Simulation summary

compound	symmetry	case	experimental value	theory	remark	result
SnPbIn2Rb2	P4mm	-	-	HSE06 hybrid DFT	-	softest optical mode frequency at q = 0 (negative if unstable) 25.01 cm⁻¹
Sn2Pb3S2Te3	Cm	-	-	rVV10	-	calculated Eg^dir 0.161 eV
Cd2Hg2Se3Te	Pm	-1.5% (100) biaxial strain	-	Stillinger-Weber (force field)	-	strain energy Es 3.827 meV atom⁻¹; mean in-plane normal stress in the tension-positive convention -1.411 GPa
InTaF6	Fm-3m	-	-	SevenNet-l3i5 (machine-learned potential)	-	softest optical mode frequency at q = 0 (negative if unstable) 37.07 cm⁻¹
BiHgRbBr5Cl	P1	-	-	LAK	doubtful: it includes the strain energy of another functional's geometry	heat of formation -1.14 eV atom⁻¹
BeHF	I212121	-	-	HSE06 hybrid DFT	-	calculated Eg^dir 7.843 eV
PdPbCl6	R-3m	-	-	r2SCAN meta-GGA	-	softest optical mode frequency at q = 0 (negative if unstable) -45.10 cm⁻¹
Al2In4AsSb5	P3m1	-	-	WC	-	calculated VBM–CBM gap 0.00 eV
ZrHfS4	P2/m	-0.8% (001) biaxial strain	-	PBEsol on HSE06 bands+SOC	-	directionally averaged electron mobility at 300 K 30.46 cm² V⁻¹ s⁻¹; 300 K electron mobility averaged within the strain plane 29.78 cm² V⁻¹ s⁻¹; electron mobility μ⊥ (perpendicular to the strained plane, T = 300 K) 31.81 cm² V⁻¹ s⁻¹
Sn2Ge2SSe3	Pm	+3% equibiaxial strain in (001), other strain components zero	-	r2SCAN+rVV10	without LO-TO splitting	top zone-centre optical mode 262 cm⁻¹
chalcopyrite MgSiAs2	-	+0.8% (100) biaxial strain	unstrained MgSiAs2 (I-42d): band gap 1.83 eV	DD-r2SCANH	-	calculated VBM–CBM gap 2.00 eV
CuPd3	P63/mmc	-	-	SOGGA	-	volume per atom 13.7 Å3/atom
NiTl2Br5	I4mm	-	-	DFT (PBEsol)	doubtful: the gap is so narrow that the bands may be inverted	electron effective mass 0.76 m_e
WNiO4	P-1	-	WNiO4 (P2/c): volume 10.65 Å³/atom (diffraction)	DFT (PBEsol)	not the ground state; doubtful: it relaxed to a cell whose proportions differ from the given one's by over 8%	volume per atom 10.4 Å3/atom
CuTaGe2	P4/mmm	-	-	MS1	-	electronic density of states near the Fermi level (within about 0.2 eV) 0.509 states/eV per atom; average Fermi velocity 6.012 10⁵ m/s
AlGa2P2Sb	I-4m2	P = 4.5 GPa	-	DFT (PBEsol)	-	softest optical mode frequency at q = 0 (negative if unstable) 56.20 cm⁻¹; mean κ_lat (T = 300 K) 18.00 W/(m·K); κL perpendicular to c at 300 K 21.10 W/(m·K); isotopically pure lattice thermal conductivity κ_pure at 300 K, averaged over x, y and z 18.27 W/(m·K)